| crystal | symmetry | functional | volume [Å³/atom] | experiment |
|---|---|---|---|---|
| Y-Rh-Ga compound Y2RhGa2 | C2/m | DFT-r2SCAN | 21.1 | - |
| yttrium protactinium oxide Y6PaO12 | R-3 | DFT-r2SCAN | 14.2 | - |
| hafnium iron boride HfFe4B2 | P4_2/mnm | DFT-r2SCAN | 10.8 | - |
| silver copper oxide AgCu2O4 | I4_1/a | DFT-r2SCAN | 10.8 | - |
| Mg-Ga compound Mg13Ga3 | Amm2 | DFT-r2SCAN | 21.3 | - |
| lead osmium bromide PbOsBr6 | C2/c | r²SCAN+rVV10 | 28.8 | - |
| Sr-Ni-Pt-Al compound SrNiPtAl5 | Imm2 | DFT-r2SCAN | 18.2 | - |
| Mg-Ru compound Mg4Ru | I4/m | DFT-r2SCAN | 18.7 | - |
| La2SnSi | Amm2 | DFT-r2SCAN | 29.0 | - |
| ordered Hf0.5Ti0.5Cu2 | Cmmm | DFT-r2SCAN | 14.1 | - |
| Ba-Sr-Au compound Ba4SrAu3 | Cc | DFT-r2SCAN | 44.7 | - |
| potassium lanthanum titanium sulfide KLaTiS4 | P2_1/m | r²SCAN+rVV10 | 26.6 | - |
| sodium silver neptunium selenide Na2AgNpSe4 | P2/m | DFT-r2SCAN | 24.6 | - |
| Ba2GaGeN | P21/m | r²SCAN+rVV10 | 26.6 | volume 26.90 Å³/atom (diffraction) |
| Sc-Cu compound Sc2Cu3 | Cmce | DFT-r2SCAN | 16.3 | - |
| LaIrAuGe2 | P4/nmm | DFT-r2SCAN | 19.9 | - |
| CoMnFe(PO4)3 | Pm | r²SCAN+U | 11.4 | - |
| Pd-Cu compound PdCu3 | I4/mmm | DFT-r2SCAN | 12.4 | PdCu3 (P4/mmm): volume 12.50 Å³/atom (diffraction) |
| Ba-Pt-Au compound Ba8Pt2Au3 | C2/m | DFT-r2SCAN | 43.9 | - |
| Sc-Cu-Zn compound Sc5Cu4Zn | P4/mmm | DFT-r2SCAN | 17.3 | - |
| Au10Zn6Ga | P-31m | DFT-r2SCAN | 16.5 | - |
| potassium disulfide | P6_3/mmc | r²SCAN+rVV10 | 29.1 | - |
| Tl2Mn2TiS6 | C2/m | DFT-r2SCAN | 22.3 | - |
| Ca2MgIn | Fm-3m | DFT-r2SCAN | 29.0 | - |
| lithium lead rhodium oxide LiPb2RhO6 | P2_1/c | DFT-r2SCAN | 11.7 | - |
| lithium cerium plutonium sulfide LiCePu2S4 | P2/m | DFT-r2SCAN | 22.7 | - |
| Y2Ir4ZnSn3 | P-4m2 | DFT-r2SCAN | 20.2 | - |
| C15H12N2O2S | P2_1 | r²SCAN+rVV10 | 9.9 | - |
| Sr3SnGe3 | Cmcm | DFT-r2SCAN | 28.0 | - |
| strontium zirconium vanadium oxide SrZrV2O8 | C2/m | DFT-r2SCAN | 15.4 | - |
| CaAl2SiO6 | P2/c | DFT-r2SCAN | 10.6 | - |
| Hf-Rh-Zn-Al compound HfRhZnAl | F-43m | DFT-r2SCAN | 15.6 | - |